| Compound | Symmetry | System | Functional | Remark | Calculated band gap [eV] | experimental value |
|---|---|---|---|---|---|---|
| intermetallic IrAl₅ | R-3c, no. 167 | - | RPBE | - | 0.00 | - |
| PbGeO2 | P4/nmm | on the lattice of SnGeO2 | rev-vdW-DF2 | - | 1.10 | - |
| Ca₂F₃Cl | R3m, no. 160 | at 4 GPa | HSE06@PBE | - | 7.69 | - |
| KBaZrNbO6 | F-43m | - | HSE06@PBE | - | 4.22 | - |
| δ′-NbN | P63/mmc | +3% biaxial strain in the (0001) plane | PBEsol+SOC | - | 0.00 | unstrained NbN (Fm-3m): band gap = 0 eV (a metal, no gap) |
| indium monosulfide (InS) | - | 2D form | HSE06 | - | 2.60 | - |
| calcium fluoride (CaF₂) | Pnma, no. 62 | - | HSE06 | - | 9.60 | CaF2 (Fm-3m): band gap = 11.8 eV |
| hafnium cobalt phosphide (Hf₂Co₁₂P₇) | P-6, no. 174 | spins ferromagnetic | LDA | - | 0.00 | - |
| Hg₁₁Ga₄P₄Cl₁₆ | C2/m, no. 12 | +2% uniaxial strain along [001] | r²SCAN+D4 | - | 2.47 | - |
| cerium tin oxide (Ce₂SnO₆) | P-3m1, no. 164 | - | HSE06 | - | 3.03 | - |
| AlBN₂ | P3m1, no. 156 | - | PW91 | - | 4.24 | - |
| Al2SeS | - | sheet, on the lattice of Ga2SeS | HSE06 | - | 2.75 | - |
| In5Sb4As | R3m | +3% uniaxial strain along [0001] | PBEsol | - | 0.00 | - |
| AlB₃N₄ | P-6m2, no. 187 | - | r²SCAN+rVV10 | - | 2.96 | - |
| intermetallic CrFeCuIn | P4mm, no. 99 | - | PBEsol | not the ground state | 0.00 | - |
| cubic barium stannate | Pm-3m, no. 221 | -1.5% biaxial strain in the (111) plane | PBEsol | - | 0.92 | BaSnO3 (cubic perovskite, Pm-3m): band gap = 2.99 eV (single crystal, 298 K, indirect, melt-grown, undoped, optical absorption) |
| chromium germanium telluride (CrGeTe₃) | R-3, no. 148 | - | r²SCANh | - | 0.79 | band gap = 0.6 eV (indirect, approximate) |
| ordered Ta₀.₃₇₅Nb₀.₆₂₅ | Pmmm, no. 47 | - | LDA | - | 0.00 | - |
| magnesium zinc oxide (MgZn₂O₃) | P-3m1, no. 164 | - | HSE06@PBE | - | 3.75 | MgZn2O3 (alloy, P63mc): band gap = 3.99 eV (film, optical transmission) |
| cubic Ca₃PCl₃ | - | - | HSE06@PBE | - | 2.86 | - |
| ordered ZnS₀.₈₇₅Se₀.₁₂₅ | P3m1, no. 156 | at 15 GPa | HSE06@PBE | - | 3.40 | - |
| delta-hafnium nitride | - | +1.5% biaxial strain in the (001) plane | revPBE | - | 0.00 | unstrained HfN (Fm-3m): band gap = 0 eV (a metal, no gap) |
| barium tin chloride (BaSnCl₄) | R-3m, no. 166 | - | HSE06 | - | 4.67 | - |
| hafnium tantalum tungsten nitride (Hf₃Ta₂WN₆) | P-6, no. 174 | +3.6% uniaxial strain along [1-100] | optB88-vdW | - | 0.00 | - |